Calculated properties

Hf4Bi3Te (P-6m2)
functional: r²SCAN+rVV10
density: 11.79 g/cm³
energy above competing phases: 147 meV/atom
cohesive energy: 4.88 eV/atom
states at Fermi level: 0.69 per eV per atom

ordered Mg0.5Zn0.5S (P-4m2), neutral vacancy on the Mg sublattice
functional: r²SCAN+rVV10
change of the net moment by a vacancy: 0.00 μB

AsO2 (Pnma)
functional: r²SCAN+D4
theoretical band gap: 4.5 eV

KScO2 (R-3m)
functional: DFT-r2SCAN
net magnetic moment: 0.0 μB per atom

BeSiAs2 (Pna2_1)
functional: r²SCAN+rVV10
binding energy of a hydrogen-like acceptor: 66.4 meV
orbital radius of a hydrogen-like acceptor: 10.3 Å
binding energy of a hydrogen-like donor: 100.2 meV
orbital radius of a hydrogen-like donor: 6.1 Å
static permittivity that screens a point charge: 10.4

ordered Mg0.5Zn0.5O (Pna2_1)
functional: DFT-HSE06
theoretical band gap: 3.9 eV
measured: Mg0.5Zn0.5O (alloy): band gap = 4.5 eV (film)

ZrVGe (I4/mmm), (001) surface
functional: the study of adsorption in HSE06 (starting from r²SCAN's structures)
adsorption energy of H by HSE06: -0.63 eV
adsorption energy of OH by HSE06: -1.802 eV
adsorption energy of H less that of OH by HSE06: 1.17 eV

Tl2SnCl4F2 (C2/m), (110) surface
functional: r²SCAN+rVV10
semilocal electron affinity: 3.86 eV
semilocal ionisation energy: 7.90 eV

YCu4Si2 (Cmmm), (041) surface
functional: DFT-r2SCAN
adsorption energy of whole H2 in r2SCAN: -0.19 eV

MgTa2N4 (Cmcm), neutral vacancy on the N sublattice, N-rich
functional: DFT-r2SCAN
formation energy: 1.7 eV

Sc2Mo3O12 (Pbcn)
functional: DFT-r2SCAN
density: 3.06 g/cm³
energy above competing phases: -67 meV/atom
cohesive energy: 6.14 eV/atom

La6BO6N3 (Cmcm), neutral vacancy on the N sublattice, N-rich
functional: DFT-r2SCAN
formation energy: 3.0 eV

GeCl2F2 (C2/c)
functional: the study of doping limits (r²SCAN+rVV10, against HSE06's band edges)
n-type doping limit below the conduction-band bottom: 0.91 eV
p-type doping limit above the valence-band top: 0.37 eV

Zr3AlN (Cmcm)
functional: r²SCAN+rVV10
net magnetic moment: 0.0 μB per atom

ordered CaSe0.5S0.5 (P-4m2)
functional: r²SCAN+rVV10
density: 2.43 g/cm³
energy above competing phases: 356 meV/atom
cohesive energy: 4.61 eV/atom

LiLa(CN2)2 (P2_1/m)
functional: the study of doping limits (r²SCAN+rVV10, against HSE06's band edges)
n-type doping limit below the conduction-band bottom: 0.37 eV
p-type doping limit above the valence-band top: 1.68 eV

CuAl3P2Se2 (P-4m2)
functional: r²SCAN+rVV10
mean electron effective mass: 0.45 electron masses

Mn15GeO4F24 (Cm)
functional: r²SCAN+U
density: 4.39 g/cm³

YCu9Sn2 (P4/mbm), (111) surface
functional: DFT-r2SCAN
surface energy: 1.4 J/m²

BaSrHfZrO6 (F-43m)
functional: DFT-r2SCAN
formation energy: -3.6 eV per atom

K3GaSe3 (P2_1/c)
functional: r²SCAN+rVV10
bulk modulus: 20 GPa

orthorhombic TmFeO3
functional: r²SCAN+U
volume: 11 Å³ per atom
measured: volume = 11.10 Å³/atom (diffraction)

PbPo (Fm-3m)
functional: DFT-HSE06
remark: without spin-orbit coupling
theoretical band gap: 0.7 eV

CaMg6O(AsO4)4 (R-3m)
functional: DFT-r2SCAN
formation energy: -2.2 eV per atom